Calculated properties

Tl2Cu2SnTe4 (Fmm2) was studied in r2SCANh, where its magnetic moment equals 0.00 Bohr magnetons per atom. Within r²SCAN, Pd2InSe3 (P-3m1) is found to have a mass per unit volume of 7.38 g cm⁻³, a formation energy with respect to competing phases of 54 meV per atom, an E_coh of 3.49 eV per atom and a DOS(E_F) of 0.39 per eV per atom. Within r2SCAN+rVV10, AgIn5Se8 (P-42m) is found to have a computed E_g^dir of 0.72 eV. As measured, it has a band gap of 1.1 eV (polycrystal, UV-vis absorption edge). Within r²SCAN, Hf5Hg3 (I4/mcm) (remark: the magnetic order is undecided) is found to have a largest atom-resolved magnetic moment of 0.28 μB, a magnetic polarization J of 0.14 T, a spin polarization ratio at the Fermi energy (absolute value) of 18 % and an E(lowest non-FM order) − E(FM) of 0.0 meV per magnetic atom. Within HSE, IrP3O9 (P-1) is found to have a computed E_g^dir of 4.34 eV, a mass per unit volume of 3.81 g cm⁻³ and a formation energy with respect to competing phases of -68 meV per atom. Within r2SCAN+rVV10, CaZrNi2As2 (P-3m1) is found to have a G of 56 GPa and an elastic modulus of 145 GPa. Within GGA-PBEsol, Pd7InSi2 (I4/mmm) (compare: mixture) is found to have a GGA-PBEsol atomic volume of 15.26 A^3/atom and a PBEsol formation energy of -0.649 eV per atom. Within r²SCAN, Sm5Tl2 (Ibam) (remark: 4f levels left out) is found to have a computed bandgap of 0.00 eV. orthorhombic potassium sulfocyanate was studied in r²SCAN, where its mass per unit volume equals 1.92 g cm⁻³, its formation energy with respect to competing phases equals 34 meV per atom and its E_coh equals 4.58 eV per atom. Experimentally, it has a density of 1.89 g/cm³ (293 to 298 K). The (013) surface of Ni4B3 (Pnma) (no spin) was studied in r²SCAN, where its surface formation energy equals 2.22 J/m2. Within r2SCAN+rVV10, nickel(II) telluride (P4/nmm) is found to have a mass per unit volume of 7.42 g cm⁻³, a formation energy with respect to competing phases of 36 meV per atom, an E_coh of 3.85 eV per atom and a DOS(E_F) of 0.57 per eV per atom. In the lab, NiTe (NiAs type, P63/mmc) shows a density of 8.37 g/cm³ (powder, X-ray density). In the lab, NiTe (P63/mmc) shows a cohesive energy of 660 kJ/mol (heats of formation). Hf5CuPb3 (P63/mcm) was studied in r²SCAN, where its bulk modulus equals 117 GPa.